Simulation summary

When cubic K2TaAlO6 [Fm-3m, #225] (uniaxial [001] strain of -3%) is calculated with PET-OMat-S (machine-learned potential), the V/N is 12.2 Å3/atom. When MgCu2PbSe4 [I-4] is calculated with DFT-r2SCAN, the E_form is -0.56 eV atom⁻¹. We ran DFT-PBEsol on monoclinic V2MoO8 [C2, #5] and found that its hole effective mass (harmonic mean over directions) is 1.558 m₀. We ran MACE-MPA-0 (machine-learned potential) on NiAs-type AlAs [P6_3/mmc, #194] (uniaxial [0001] strain of +2%) and found that its V/N is 18.7 Å3/atom. When unstrained AlAs (F-43m) is measured, the volume is 22.67 Å³/atom (diffraction). We ran HSE06@PBE on monoclinic In2Ga2P3As [Pm, #6] ((001) plane strained biaxially by -0.75%) and found that its theoretical direct band gap is 1.009 eV. We ran r²SCAN+rVV10 on trigonal TiPtS3Te [P3m1, #156] and found that its V/N is 21.2 Å3/atom. We ran DFT-HSE06 on Sb2AgTe4 [P3m1] (remark: doubtful: it includes the strain energy of another functional's geometry) and found that its E_form is 0.06 eV atom⁻¹. We ran DFT-r2SCAN on monoclinic Fe2Li6CuAg [Cm, #8] (cell parameters taken from Fe2Pd6CuAg) and found that its mean density of states in a window of roughly ±0.2 eV centred on E_F is 0.458 states/eV per atom, its degree of spin polarisation around E_F is -39.81 % and its max. atomic spin moment m_s is 2.856 μB. When monoclinic InFeGaF6 [C2, #5] (↑↓↑↓ spin order) is calculated with DFT-PBEsol, the magnetization M is 0.00 μB per atom. When monoclinic NiPdSn2 [P2_1/m, #11] is calculated with DFT-PBEsol (remark: without LO-TO splitting), the highest Γ-point phonon frequency is 206 1/cm. When Ba4N2BrI [R-3m] is calculated with DFT-PBEsol, the V/N is 29.3 Å3/atom. When rhombohedral FeBr3 [R-3, #148] (under 1 GPa) is calculated with r²SCAN+rVV10, the change in cell volume is -4.717 %. When cubic MoPd [Pm-3m, #221] is calculated with WC, the mean density of states in a window of roughly ±0.2 eV centred on E_F is 1.725 states/eV per atom and the mean Fermi speed is 3.379 10⁵ m/s. When cubic VPt3 [Pm-3m, #221] (+3% biaxial strain parallel to (001), zero out-of-plane strain) is calculated with r²SCAN-L (remark: doubtful), the mean Fermi speed is 2.469 10⁵ m/s. When Pb2FeNbO6 [Fm-3m] (+1.6% uniaxial strain along [110]) is calculated with DFT-HSE06 (remark: not the ground state), the max. atomic spin moment m_s is 4.244 μB, the E_strain is 2.047 meV/atom and the uniaxial stress (+ tensile, − compressive) is 3.445 GPa. Experiment gives unstrained PbFe0.5Nb0.5O3 (alloy, rhombohedral perovskite, R3) an ordered moment of 0.8 μB (polycrystal, for Fe, 77 K, neutron diffraction). We ran DFT-PBEsol on orthorhombic C2N2O [Cmce, #64] and found that its electron effective mass is 1.06 m₀. We ran rSCAN on trigonal WTiSi2C4 [P3m1, #156] (ordered P3m1 structure with 40% unlike-atom pairs) (remark: doubtful: it includes the strain energy of another functional's geometry) and found that its E_rel (reference: P3m1 ordering, 20% unlike pairs) is 65.96 meV/atom. When monoclinic Ga8B4AsPSb10 [Cm, #8] is calculated with PET-OMAD-S (machine-learned potential), the lowest optical phonon frequency at Γ (imaginary shown as negative) is 29.12 1/cm. We ran DFT-HSE06 on orthorhombic Cs2CuMnI5Cl [Fmm2, #42] (up-up-down spin configuration) and found that its theoretical band-gap energy is 0.95 eV. We ran DFT-PBEsol on trigonal Rh4NiCu [P3m1, #156] (uniaxial [0001] strain of -0.8%) and found that its mean density of states in a window of roughly ±0.2 eV centred on E_F is 1.500 states/eV per atom, its degree of spin polarisation around E_F is -6.33 %, its max. atomic spin moment m_s is 0.719 μB, its E_strain is 0.803 meV/atom and its uniaxial stress (+ tensile, − compressive) is -2.459 GPa. When hexagonal Hg2WMoN4 [P-6m2, #187] is calculated with AM05, the V/N is 12.1 Å3/atom. We ran DFT-r2SCAN on rhombohedral Bi [R-3m] (+1.5% shear strain between [1-100] and [11-20]) and found that its mean nearest-neighbor separation is 3.071 Å, its shortest bond length from Bi to its first coordination sphere is 3.071 Å and its longest Bi–neighbour distance in the first coordination sphere is 3.651 Å. When LuAsO3 [R3m] is calculated with DFT-HSE06, the V/N is 16.7 Å3/atom. When rhombohedral LaAlS3 [R-3c, #167] is calculated with DFT-HSE06 (remark: doubtful: the cells may differ in a second way, such as a distortion that only some of them made, so their differences needn't come from the stated change), the theoretical band-gap energy is 2.21 eV. When tetragonal ScRhAuSn [I-4m2, #119] is calculated with DFT-r2SCAN, the density is 10.74 g/cm3, the mean nearest-neighbor separation is 2.870 Å, the lattice parameter a is 4.438 Å and the mean bond length between the Au site and its 12 nearest neighbours is 2.959 Å. We ran MN15-L on Mg2NbO3 [P-3m1] and found that its mean density of states in a window of roughly ±0.2 eV centred on E_F is 0.158 states/eV per atom. We ran DFT-r2SCAN on rhombohedral Sr2HfPbO6 [R3, #146] (remark: doubtful) and found that its V/N is 14.2 Å3/atom. When LuAlH6 [R-3m] (at 2 GPa) is calculated with DFT-HSE06, the change in cell volume is -2.360 %. When trigonal RbNaRhF6 [P312, #149] is calculated with DFT-r2SCAN, the V/N is 18.2 Å3/atom. When trigonal Sr2CN2H2 [P-3m1, #164] is calculated with DFT-PBEsol, the hole effective mass (harmonic mean over directions) is 1.318 m₀. When orthorhombic Si2CGe [Pmc2_1, #26] ((100) plane strained biaxially by -1%) is calculated with r²SCAN-L, the V/N is 14.8 Å3/atom. When Cr3Si-type V3Pt is calculated with DFT-PBEsol, the mean density of states in a window of roughly ±0.2 eV centred on E_F is 1.454 states/eV per atom.